| compound | space group | expt. | method | result |
|---|---|---|---|---|
| V2Rh2Pd | P4/mbm | - | r²SCAN | electric field gradient V$_{zz}$ at Pd -1.52 ×10²¹ V/m²; EFG asymmetry (Pd) 0.16; Pd quadrupolar coupling constant C$_{Q}$ (absolute value) 24.2 MHz; highest Pd NQR frequency 7.23 MHz |
| Zr6Co23 | Fm-3m | - | r²SCAN | mean Bader charge on zirconium atoms 1.47 e; mean Bader charge on cobalt atoms -0.38 e |
| GaSiTe$_{3}$ | C2/m | - | r²SCAN+rVV10 | VB1–VB2 splitting 0.01 eV |
| NiAg3Al6 | Pnnm | - | r²SCAN | optical dielectric constant (real part, 633 nm) -7.9; dielectric loss factor ε″ at 633 nm wavelength 32 |
| Ba$_{3}$Ga$_{2}$Pb$_{2}$ | Immm | - | r²SCAN | unscreened plasma frequency 2.09 eV; r.m.s. Fermi speed 4.38 ×10⁵ m/s; bulk resistivity × electron mean free path 51.0 ×10⁻¹⁶ Ω m²; smallest principal plasma frequency 0.89 eV; maximum Drude plasma frequency 2.70 eV; best-axis ρλ 31.2 ×10⁻¹⁶ Ω m² |
| Mg$_{2}$Ag$_{4}$Sn | Immm | - | r²SCAN | unscreened intraband plasma energy 6.40 eV; minimum unscreened plasma energy over polarizations 5.87 eV; first (lowest) plasmon energy 8.36 eV; plasmonic quality factor −ε$_{1}$/ε$_{2}$ at 633 nm 0.79; solar absorptance of an opaque sample 25 %; fraction of daylight transmitted by a 10-nm-thick film 27 % |
| BaAuSnGe$_{2}$ | I4mm | - | r²SCAN | d$_{NN}$(Au–Ge) 2.64 Å; d$_{NN}$(Au–Sn) 2.78 Å; d$_{NN}$(Ba–Ge) 3.57 Å |
| Sr$_{2}$Cu$_{2}$ZrSe$_{5}$ | C2/m | - | r²SCAN shifted to the HSE06 gap | principal refractive index at 589 nm (16° from a) 2.98; real part of the refractive index for E ∥ b at 589 nm 3.55; RI at 589 nm (10° from the c axis) 4.57 |
| BaSe2 | C2/m | BaSe2 (ThC2 type, C2/c): density = 4.94 g/cm³ (X-ray diffraction) | r²SCAN+rVV10 | energy above the ground-state hull 45 meV/atom; cohesive energy (E$_{coh}$) 4.14 eV atom⁻¹; density 5.15 g/cm³ |
| Rb$_{2}$NiAuO$_{4}$ | Cm | - | r²SCAN+U | largest sphere-integrated spin magnetic moment 0.84 μ_B |
| tricobalt tellurate (Co$_{3}$TeO$_{6}$) | R3 | ordered moment = 2.87 μB (for Co, 1.5 K, neutron powder diffraction) | r²SCAN+U | largest sphere-integrated spin magnetic moment 2.59 μ_B |
| Ba$_{2}$MgPt$_{4}$In$_{3}$ | P-4m2 | - | r²SCAN | N(E$_{F}$) including spin-orbit coupling 0.50 per eV per atom |
| C$_{32}$H$_{40}$Cl$_{4}$N$_{2}$Pd | P-1 | - | HSE | theoretical lowest direct bandgap 3.56 eV; theoretical band gap in the presence of spin-orbit coupling 3.49 eV |
| Y8Ge3AsTe3 | R-3m | - | r²SCAN+rVV10 | N(E$_{F}$) including spin-orbit coupling 0.29 per eV per atom |
| YMg2Ge | P4/mmm | - | r²SCAN | ρλ along the worst axis 17.5 ×10⁻¹⁶ Ω m² |
| Li$_{3}$Ag$_{3}$P$_{2}$S$_{8}$ | P1 | - | r²SCAN | effective mass of electrons along the crystallographic c axis 0.39 m_e; electron effective mass at 3° from the a axis 1.0 m_e; electron effective mass at 2° from the normal to the ac plane 1.6 m_e |